CeIr2 (space group Fd-3m) by r2SCAN+rVV10, corrected for spin-orbit coupling => formation energy per atom -0.81 eV per atom
NaCl-type LuN by DFT-LDA => formation energy per atom -2.16 eV per atom; vs experiment: formation enthalpy -339 kJ/mol (rock salt)
SrBi2O6 (space group P-31m), r²SCAN-relaxed geometry by LC-ωPBE => calculated E_g 7.93 eV; vs experiment: optical gap 2.0 eV (diffuse reflectance)
CoP3 skutterudite by B3LYP => aggregate shear modulus 125 GPa, isotropic Young's modulus 285 GPa, polycrystalline Poisson's ratio ν 0.144, c11 310 GPa, c12 45.1 GPa, c13 45.1 GPa
CsGdZnTe3 (space group Cmcm) by optB88-vdW (remark: in its own antiferromagnetic order) => magnetic moment 0.00 μ_B/atom
ThCr2Si2-type BaPd2As2 by HSEsol => lattice constant a 4.453 Å, unit-cell parameter c 10.205 Å; vs experiment: a = 4.489, c = 10.322 Å (ThCr2Si2-type tetragonal, single crystal, 300 K, powder X-ray diffraction)
α-CsCl by DFT (PBEsol) => sound velocity, longitudinal 2.82 km/s, transverse acoustic velocity 1.61 km/s, Debye temp. 165 K; vs experiment: longitudinal speed of sound 2.809 km/s (CsCl type, 298 K, Hill average from single-crystal constants, ultrasonic pulse), transverse speed of sound 1.586 km/s (CsCl type, 298 K, Hill average from single-crystal constants, ultrasonic pulse), Debye temperature 166 K
Ga2SnGeS6 (space group Fdd2) by DFT (PBEsol) => average volume per atom 23.4 Å³/atom; vs experiment: volume 23.79 Å³/atom (298 K, diffraction)